First-principles data

* HgInPTe in R3m, +3% biaxial strain in the (10-10) plane, other dimensions held: HSE12s energy relative to the unstrained cell 20.28 meV/atom, mean in-plane stress, positive in tension 3.391 GPa
* CaAg₃Zn₂ in Cmmm: r2SCAN+D3(BJ)-ATM density of states within about 0.2 eV of the Fermi level 0.416 states/eV per atom
* TiCu₄Al₃ in P4/mmm: PET-OMat-S (machine-learned potential) bulk modulus 125 GPa
* TiPtO₄ in I4₁md: SG4 volume 10.7 Å³/atom
* rock-salt CaO in Fm-3m, -3% biaxial strain in the (111) plane: PBEsol (remark: without LO-TO splitting) highest zone-center phonon 311 cm-1 [experiment: unstrained CaO (Fm-3m): highest zone-centre phonon 311 cm⁻¹]
* CoPdAgIn in Pmmm, +1.5% shear strain between [001] and [010]: v2-sregTM magnetic moment 0.40 μB/atom
* La₃CuAl₃Si₂ in P6̄2m: HSE06 formation energy -0.62 eV/atom
* Sr2Ca4Te5Se in C2/m: r²SCAN density 4.406 g/cm³, mean distance to the nearest neighbour 3.142 Å, lattice constant a 7.862 Å, lattice constant b 13.62 Å, lattice constant c 7.857 Å, β of the conventional cell 109.5 °
* Cs₂Li₂ThO₄ in C2/m: HLE16 mean electronic relative permittivity 3.202, long-wavelength refractive index (mean over directions) 1.789
* KBaAs in F4̄3m: PBEsol (remark: doubtful) mean electronic relative permittivity 6.320, long-wavelength refractive index (mean over directions) 2.514
* ordered CdSe₀.₈Te₀.₂ in R3m: PBEsol lowest optical phonon at the zone centre (negative if imaginary) 21.74 cm⁻¹
* PbCdSe2 in R-3m, +2% uniaxial strain along [0001]: r²SCAN mean transverse strain -0.654 %
* Li₃IrO₄ in Cmmm: vdW-DF2 (remark: not the ground state) volume 9.8 Å³/atom
* LuRu₃B₂ in P6/mmm: LDA density of states within about 0.2 eV of the Fermi level 0.612 states/eV per atom
* ordered Mg₀.₅Zn₀.₅O in P4̄m2: DSH computed band gap 5.09 eV [experiment: Mg0.5Zn0.5O (alloy): band gap 4.5 eV (film)]
* vacancy-ordered double perovskite Cs2TeCl6 in Fm-3m: PBEsol formation energy -1.39 eV/atom